Task: estimate the HSE06@PBE result for scheelite SrWO4 (I41/a) (+1.2% uniaxial strain along [001]).
Answer: calculated band gap 6.2 eV

Q: What does PBE+U give for MgAg2FeF7 (Ima2)?
A: The largest spin moment on one atom is 4.420 μB.

Q: What does GGA-PBEsol give for δ′-NbN (P63/mmc) (started as P63/mmc)?
A: The bulk modulus is 342 GPa.
Experimentally, NbN (hexagonal epsilon, P63/mmc) has a bulk modulus of 373 GPa (ceramic, 300 K, ultrasonic measurements).

Task: estimate the GGA-PBEsol result for Sn3Si2C3 (Pm, #6).
Answer: density 5.518 g/cm³, mean distance to the nearest neighbour 1.921 Å, lattice constant a 5.226 Å, lattice constant b 3.603 Å, lattice constant c 7.166 Å and β of the conventional cell 91.02 °

Task: estimate the PET-MAD-S 1.6 (machine-learned potential) result for SiGe (R3m, #160) (+0.5% equibiaxial strain in (0001)).
Answer: volume 22 Å³/atom

Task: estimate the GGA-PBE result for AuGa3 (Pm-3n) (at 5 GPa) (remark: doubtful).
Answer: density of states within about 0.2 eV of the Fermi level 0.409 states/eV per atom

Q: What does r²SCAN+D3(BJ) give for InAlSb2 (P-4m2, #115) (under 8 GPa pressure)?
A: The volume is 28 Å³/atom.

Q: What does r²SCAN give for WSiC2 (P6_3mc, #186)?
A: The density of states within about 0.2 eV of the Fermi level is 0.341 states/eV per atom.